DFT results

At the r2SCAN+U level, vanadium(II) fluoride (Pmn2$_{1}$) shows a formation energy of -3.0 eV/atom.

At the Boltzmann transport at a constant relaxation time (r2SCAN's bands fitted to HSE06's, with spin-orbit coupling) level, K2Pd (I4/mmm) shows a complexity factor with 10²⁰ holes per cm³ at 600 K of 1.6.

According to r²SCAN, O3-NaScO$_{2}$ (R-3m) has a formation energy of -3.1 eV/atom.

According to r2SCAN+DMFT at 600 K, paramagnetic, NiPtO$_{3}$ (R3c) (double counting: following, kelvin: 600) has a paramagnet's gap by DMFT of 1.7 eV, a paramagnet's largest lasting local moment along one axis by DMFT of 1.86 μB and a largest instantaneous local moment along one axis by DMFT of 1.90 μB.

According to r²SCAN, the (110) surface of RbTiF5 (Imma) (another cut) has a surface energy of 0.2 J/m2.

At the Eliashberg theory (on r2SCAN's linear response, with PBEsol's spin-orbit correction) level, Nb$_{7}$HTe$_{2}$ (Imm2) (spin-orbit: if heavy) shows a superconducting temperature by isotropic Eliashberg theory in r2SCAN, with any correction for spin-orbit coupling of 2.9 K, a superconducting temperature by anisotropic Eliashberg theory in r2SCAN, with any correction for spin-orbit coupling of 3.1 K, an electron-phonon coupling λ of 0.65, a logarithmic mean energy of the phonons that couple in r2SCAN, with any correction for spin-orbit coupling of 13.5 meV, a Sommerfeld coefficient γ in r2SCAN, with any correction for spin-orbit coupling of 24.32 mJ/(mol K²) and a London penetration depth without defects in r2SCAN, with any correction for spin-orbit coupling of 78 nm.

At the r2SCAN+U level, the (10-1) face of Cu$_{2}$Ta$_{4}$O$_{11}$ (C2/c) shows an ionization potential of 6.2 eV.

At the r2SCAN+rVV10 level, Cs2HgSnTe4 (I-42m) (temperature: 300) shows a lattice thermal conductivity along c at 300 K by the Boltzmann equation in r2SCAN of 0.91 W/(m K).

At the r2SCAN+DMFT at 600 K with no U on the anions level, Ba$_{3}$LaTi$_{4}$O$_{12}$ (Im-3m) (double counting: following, bands: r2scan, kelvin: 600, wavelength: 5000) shows a paramagnet's gap in DMFT's optics of 0.0 eV, a reflectance at 5000 nm by DMFT of 91 %, an absorption coefficient at 5000 nm by DMFT of 21.4 per μm, a weight of the conductivity under 0.5 eV by DMFT, as a share of the bands' of 83 %, a solar absorptance of a flat surface by DMFT of 82 % and a daylight transmittance of a metal's 10 nm film by DMFT of 93 %.

At the r2SCANh level, rhombohedral cadmium titanate (remark: without LO-TO splitting) shows a highest zone-center phonon of 708 cm-1. When it is measured, the highest zone-centre phonon is 694 cm⁻¹ (powder, Raman spectroscopy).

At the r2SCAN+rVV10 level, Sr$_{2}$GaGeO$_{6}$ (Fm-3m) shows a formation energy of -2.4 eV/atom.

According to r2SCAN+rVV10, Y$_{4}$BiPdSe$_{3}$ (R3m) has a bulk modulus of 81 GPa.

According to HSE, sillenite Bi$_{12}$TiO$_{20}$ has a calculated band gap of 3.6 eV. As measured, it has a band gap of 3.1 eV (optical absorption edge).

According to HSE06+D3, ordered In$_{0.5}$Al$_{0.5}$Te (I-42d) has a magnetic moment of 0.0 μB/atom.

According to PBEsol against the same mixture relaxed again, Ca3NdO4 (Pm-3m) (compare: mixture) has an energy in PBEsol above the mixture of its competing phases of 48 meV per atom.

According to r²SCAN, the (211) face of sulvanite-type copper vanadium telluride (remark: may be polar) has a surface energy of 0.6 J/m2.

At the r²SCAN level, BaY$_{2}$ReIrH$_{12}$ (R3m) shows a bulk modulus of 59 GPa.

According to r2SCAN+rVV10, the (10-10) face of Sb$_{2}$Se$_{2}$S (P6$_{3}$mc) has a surface energy of 0.4 J/m2.

At the r²SCAN level, Al$_{6}$Ge$_{4}$O$_{15}$ (R3) shows a volume of 11 Å³/atom.

At the a thermal average over PBEsol's bands (fitted to HSE06's) level, SnGeO3 (R-3) (carriers: holes) shows a holes' conductivity mass on HSE06's bands of 0.568 mₑ.

At the r2SCAN+rVV10 level, GaBi$_{3}$ (R-3m) shows a density of 9.79 g/cm³, an energy above competing phases of 98 meV/atom, a cohesive energy of 2.57 eV/atom and a states at Fermi level of 0.54 per eV per atom.

According to r2SCANh, LiNbTcBi (F-43m) has a calculated least direct gap of 1.59 eV, a density of 10.18 g/cm³ and an energy above competing phases of 366 meV/atom.

According to r²SCAN, MnNi$_{6}$Cu (Fm-3m) has a shear modulus of 85 GPa and a Young's modulus of 222 GPa.

At the DD-RSH-CAM with spin-orbit coupling level, sodium tantalate (R3c) shows a calculated band gap of 5.5 eV. As measured, NaTaO3 (perovskite, Pnma) has a band gap of 4.0 eV (powder, diffuse reflectance).

According to r2SCAN+rVV10, for the best-conducting or the mean polarisation, K$_{2}$Cu$_{3}$Se$_{3}$ (Cmc2$_{1}$) has an energy of the lowest plasmon for the best-conducting or the mean polarisation of 1.75 eV.

According to r2SCAN+rVV10, Sr$_{9}$O$_{7}$ (P-6m2) has a density of 4.58 g/cm³, an energy above competing phases of 85 meV/atom, a cohesive energy of 4.92 eV/atom and a states at Fermi level of 0.20 per eV per atom.

According to r²SCAN, aeschynite-type calcium metaniobate has an electronic permittivity of 5.00, a lowest optical vibration at Γ of -38 cm⁻¹ and a highest vibration at Γ, with the longitudinal shift of 874 cm⁻¹.

At the r2SCAN+rVV10 level, LiAgCuAlSe$_{4}$ (I-4) shows a magnetic moment of 0.0 μB/atom.

At the HSE level, ordered Ga$_{0.25}$Al$_{0.75}$Se (P3m1) shows a magnetic moment of 0.0 μB/atom.

According to r2SCANh, yttrium titanium tantalate (P3) has an electronic permittivity of 4.37, a lowest optical vibration at Γ of 39 cm⁻¹ and a highest vibration at Γ, with the longitudinal shift of 779 cm⁻¹.

At the r2SCAN's bands fitted to HSE06's (with spin-orbit coupling) level, ordered Sb$_{2}$Te$_{1.5}$Se$_{1.5}$ (R3m) (temperature: 600, bands: hse06, doping: 20) shows a band gap of the bands used, in HSE06 with spin-orbit coupling, negative for an overlap of 0.13 eV.

According to r²SCAN, TlBi (R-3m) has a volume of 32 Å³/atom.